- LiCuTi4S8 in F-43m, -2% uniaxial deformation along [111]: PBEsol (remark: doubtful) density of states within about 0.4 eV of the Fermi level 0.484 states/eV per atom
- BiGaO3 in C2/m: PBE calculated band gap 1.7 eV
- TaNbAsP in Imm2, -1.2% biaxial strain in the (010) plane: r²SCAN longest distance from Ta to its first shell of neighbours 2.596 Å, strain normal to the (010) plane 1.111 %
- Cs2HfCl6 in Fm-3m, +1.5% biaxial strain in the (110) plane: PBEsol (remark: doubtful) hole mass (harmonic mean over directions) 1.918 m_e
- SnSi2Ge3 in P3m1, under 2 GPa: PBEsol change in volume -2.734 %
- NbP in P-6m2, (0001)-plane biaxial strain: +0.75%: PBEsol density of states within about 0.2 eV of the Fermi level 0.273 states/eV per atom, mean Fermi velocity 3.213 10⁵ m/s, energy relative to the unstrained cell 1.508 meV/atom, mean in-plane stress, positive in tension 2.091 GPa
- WSSe in P-6m2, +2% biaxial strain in the (0001) plane, other dimensions held: LDA calculated smallest direct gap 0.758 eV; vs experiment: WSSe (alloy, P63/mmc): optical gap = 1.77 eV (1 layer, micro-photoluminescence peak)
- Ge2Ga2Te5 in P-3m1, under 3 GPa: LDA density of states at the Fermi level 0.389 states/eV per atom
- Ba3Fe2O5S in P4/mmm: MACE-MPA-0 (machine-learned potential) shear modulus (Hill average) 30.38 GPa, Young's modulus (Hill average) 80.56 GPa, elastic constant C11 138.2 GPa, elastic constant C12 77.30 GPa, elastic constant C13 40.53 GPa, elastic constant C33 114.8 GPa
- SrPbCl4 in R-3m, +4.5% uniaxial deformation along [11-20]: HSE06@PBE calculated smallest direct gap 5.360 eV
- SnZnO2 in P4mm, under 6 GPa: LDA (remark: doubtful: it relaxed to a cell whose proportions differ from the given one's by over 8%) mean electron effective mass 0.60 m_e
- La2MnVO6 in Fm-3m: PBE (remark: not the ground state) net magnetic moment 0.6 μB/atom
- FePt in R-3m: PBE net magnetic moment 1.6 μB/atom; vs experiment: FePt (P4/mmm): saturation moment per atom = 1.7 μB (magnetization)
- Sr2HfRuO6 in I4/m, ε = +2.4% along [110], all other strain components zero: SevenNet-l3i5 (machine-learned potential) energy relative to the unstrained cell 6.424 meV/atom, uniaxial stress, positive in tension 6.312 GPa
- Ag2NiGeO4 in Pmm2, (001)-plane biaxial strain: +1%: PBEsol net magnetic moment 0.1 μB/atom
- La5Ni3In2 in I2_13: PBE net magnetic moment 0.0 μB/atom
- hexagonal close-packed Ti: PET-MAD-S 1.6 (machine-learned potential) bulk modulus 98 GPa; vs experiment: bulk modulus = 108 GPa (hcp)
- NbV2MoS6 in R3, (0001)-plane biaxial strain: +1.5%: r²SCAN (remark: doubtful: it relaxed to a cell whose proportions differ from the given one's by over 8%) density of states within about 0.2 eV of the Fermi level 0.692 states/eV per atom, spin polarisation near the Fermi level 19.63 %, largest spin moment on one atom 1.911 μB, energy relative to the unstrained cell 0.032 meV/atom, mean in-plane stress, positive in tension -0.156 GPa
- HfV3S4O4 in Cmmm: PBE net magnetic moment 0.2 μB/atom
- TaNb2CN2 in C2/m, under 12 GPa: r²SCAN density of states within about 0.4 eV of the Fermi level 0.394 states/eV per atom
- SnPtS4 in C2/m, (100)-plane biaxial strain: +2%: LDA energy relative to the unstrained cell 7.895 meV/atom, mean in-plane stress, positive in tension 3.122 GPa
- NaAgCl2 in P3m1: PET-OMAD-S (machine-learned potential) formation energy -1.1 eV/atom
- WMoTe4 in P-6m2: rVV10 (remark: without LO-TO splitting) highest zone-center phonon frequency 271 cm-1
- SnBiSbTe4, two-dimensional crystal, in-plane strain: +3%, biaxial: PBE mean electron effective mass 0.10 m_e
- HgS in F-43m, cell parameters taken from HgSe: PBEsol bulk modulus 29 GPa; vs experiment: unstrained HgS (phase not stated): bulk modulus = 68.6 GPa
- TaNbC2 in P-6m2, +1.6% biaxial strain in the (0001) plane: PET-OMat-S (machine-learned potential) lowest optical phonon at the zone centre (negative if imaginary) 182.8 cm⁻¹
- Fe2OSeI2 in P4mm: PBE lattice constant a 3.858 Å, lattice constant c 9.099 Å, density 5.645 g/cm³, mean distance to the nearest neighbour 2.445 Å
- Rb2ClBr in P4/mmm, +1.5% biaxial strain in the (001) plane: PBE lattice constant a 4.160 Å, lattice constant c 8.175 Å, density 3.361 g/cm³, mean distance to the nearest neighbour 3.563 Å, shortest distance from Cl to its first shell of neighbours 3.544 Å, longest distance from Cl to its first shell of neighbours 3.544 Å
- Ta3SbO10 in Pm, -1.6% uniaxial deformation along [100]: HSE06@PBE calculated smallest direct gap 3.910 eV
- SrPbTi2O6 in P4/mmm, +2% biaxial strain in the (001) plane, other dimensions held: r²SCAN (remark: doubtful) hole mass (harmonic mean over directions) 1.666 m_e
- ferroelectric LiTaO3: PBE formation energy -2.7 eV/atom; vs experiment: formation enthalpy = -2.935 eV/atom (rhombohedral, powder, 298 K, oxide melt solution calorimetry with thermochemical cycle)
- Cu2Mn2AsSb in P2_1/m: PBE density of states within about 0.4 eV of the Fermi level 0.600 states/eV per atom, spin polarisation near the Fermi level -37.09 %, largest spin moment on one atom 3.472 μB